Computed values

compound  case  theory  result  experiment
C40 niobium digermanide(0001) slab  11.3 Å film  HSE12  theoretical electronic band gap 0.00 eV  bulk NbGe2 (P6222): band gap = 0 eV (a metal, no gap)
orthorhombic lanthanum yttriate  Ba-for-Y substitution, 12.5% Ba  DFT-HSE06  a 6.118 Å; b-axis length 8.681 Å; unit-cell edge length c 5.935 Å; ⟨d_NN⟩ (dopant site, 6-fold coordination) 2.569 Å; relative change in mean atomic volume 3.830 %  -